Calculated properties

With HSE06@PBE, we obtain for InAsOF₅ (C2/m) a calculated smallest direct gap of 2.464 eV.
In the lab, Mg0.5Zn0.5O (alloy, P63mc) shows a band gap of 4.5 eV (film). With HSE06@PBE, we obtain for ordered Mg₀.₅Zn₀.₅O (P3m1) (ε_biax = -2% in the (101̄0) plane) a calculated smallest direct gap of 3.472 eV.